DFT results

* SnGeS₂Se₂ (Pm, no. 6): HSE06@PBE calculated energy gap 0.86 eV
* orthorhombic LiMgN, neutral N vacancy defect, 24-atom cell, from the pure elements: MACE-MPA-0 (machine-learned potential) E_f 3.30 eV
* InAlN₂ (P3m1, no. 156): hybrid DFT (HSE06) calculated largest spacing between adjacent energy levels near the Fermi level 1.666 eV, calculated ε(lowest unoccupied) − ε(highest occupied) 1.666 eV [expt.: Al0.5In0.5N (alloy, wurtzite, P63mc): optical gap = 2.56 eV (film, sputtered on sapphire, degenerate n-type 10^20-10^21 cm-3, Burstein-Moss shifted)]
* MoP (P6₃/mmc, no. 194), (101̄0) face, 14.0 Å film: DFT (PBE) average nearest-neighbor distance ⟨dNN⟩ 2.411 angstrom, slab thickness between the outermost nuclei 13.12 angstrom, minimum nearest-neighbour distance 2.306 angstrom
* Co3NiSi8 (Cmmm), neutral Si vacancy (next to 3 Co and 1 Ni), 24-atom cell, from the pure elements: DFT (r2SCAN) E_f 2.56 eV
* PtAuBiSn (P3m1, no. 156): PET-MAD-S 1.6 (machine-learned potential) volume 23.3 A^3/atom
* ZnHfO₃ (R3c, no. 161): HSE06@PBE calculated energy gap 5.44 eV
* IrPtSi₂ (Pmn2₁, no. 31): DFT (PBEsol) lattice parameter a 3.543 angstrom, lattice parameter b 5.427 angstrom, c-axis lattice parameter 6.031 angstrom, calculated density 12.70 g/cm^3, average nearest-neighbor distance ⟨dNN⟩ 2.404 angstrom, minimum nearest-neighbour distance 2.402 angstrom
* ThZn₄ (I4/mmm, no. 139), neutral C in an interstitial position, under -1.5% of biaxial strain in the (001) plane, 25-atom cell: DFT (PBEsol) largest host-atom relaxation distance 0.229 angstrom
* InAlPAs (P3m1), (11-20) surface, 6.1 Å film: PBE+D3 (remark: doubtful: it includes the strain energy of another functional's geometry) E_surf 0.71 J m⁻²
* Ca4PAsI2 (C2/m): DFT (PBE) reciprocal of the direction-averaged inverse hole effective mass 0.657 m0, G_VRH 19.65 GPa, Hill-averaged Young's modulus 48.94 GPa
* SrS, (001)-oriented film, about 12 Å thick, with Ba for the outermost Sr: PBE0@PBE VBM depth below vacuum 4.87 eV
* In₂Ga₂AsPSb₂ (Cm, no. 8): vdW-DF (remark: doubtful: it includes the strain energy of another functional's geometry) enthalpy of formation -0.11 eV atom⁻¹
* Hf3Se4STe, sheet: PET-OMat-S (machine-learned potential) (remark: doubtful: the cell and its end members may not have kept one structure) mixing enthalpy ΔH_mix with respect to Hf₃Se₅Te and Hf₃S₅Te in the same 2D structure 0.018 meV per atom
* Si₃GeSn₂ (Imm2, no. 44), (100) face, 8.2 Å film, hydrogen-capped: HSE06@PBE electron affinity (EA) 3.32 eV
* Ca₂NBr (R3̄m, no. 166), (112̄0) face, 7.3 Å film: HSE06@PBE VBM depth below vacuum 3.74 eV
* Nb₂SnPtS₈, ultrathin sheet: DFT (PBE) density of electronic states g(E) within roughly 0.4 eV on either side of the Fermi level 0.440 states/eV per atom
* CaC2-I (I4/mmm), (110) surface, 16.2 Å film: DFT (r2SCAN) E_surf 0.46 J m⁻²
* ZrTi₂N₃ (Immm, no. 71), (001) face, 4.6 Å film: DFT-LDA density of electronic states g(E) within roughly 0.2 eV on either side of the Fermi level 0.559 states/eV per atom
* GaAlO₃ (R3̄, no. 148), (0001) face, 17.9 Å film: DFT (r2SCAN) (remark: doubtful: it includes the strain energy of another functional's geometry) E_surf 1.19 J m⁻²
* WMoO₆ (P4mm, no. 99), neutral W vacancy defect, 32-atom cell: DFT (PBE) (remark: doubtful) net magnetic moment of the simulation cell (spin only) 0.015 μ_B, largest local spin magnetic moment μ_spin 0.001 μ_B
* KO₃Cl (Pnma, no. 62), (100) face, 6.9 Å film: HSE06@PBE VBM depth below vacuum 7.71 eV
* CoAgSn2 (Pmn21), (010) surface, 13.8 Å film: DFT (PBE) density of electronic states g(E) within roughly 0.2 eV on either side of the Fermi level 0.677 states/eV per atom
* YSc₄N₅ (I4/m, no. 87), (001) face, 9.2 Å film: DFT (PBE) E_surf 1.05 J m⁻²
* LiPd₂Sn (Fm3̄m, no. 225), (110) face, 4.5 Å film: DFT (r2SCAN) work function 4.17 eV
* Be₃CdS₂Te₂ (R3m, no. 160), (112̄0) face, 3.9 Å film: DFT (PBE) E_surf 0.19 J m⁻²
* Au4Al5Ga3 (P-43m), neutral Al vacancy (site 2 of 3), 24-atom cell, from the pure elements: PBE+D3(BJ) (remark: doubtful: it includes the strain energy of another functional's geometry) E_f 1.49 eV
* Zn₁₂SeSTe₁₀ (P1, no. 1): MACE-MPA-0 (machine-learned potential) transverse elastic wave velocity in the polycrystal 2.000 km s⁻¹, Debye characteristic temperature from elastic data 218.2 K
* fcc Al: r2SCAN+rVV10 volume 15.8 A^3/atom [expt.: volume = 16.60 Å³/atom (diffraction)]
* rock-salt InN, (001) face, 9.3 Å film: SevenNet-l3i5 (machine-learned potential) E_surf 0.63 J m⁻²
* InAlPSb (Pmm2), Pb substituting for In, 1 in 8: DFT (PBE) lattice parameter a 4.240 angstrom, lattice parameter b 4.365 angstrom, c-axis lattice parameter 6.123 angstrom, ⟨dNN⟩ (dopant site, 4-fold coordination) 2.854 angstrom, change in average atomic volume 1.311 %
* GeSc₂SeTe₃ (Imm2, no. 44), (100) face, 14.5 Å film: DFT-LDA (remark: doubtful: it includes the strain energy of another functional's geometry) E_surf 0.28 J m⁻²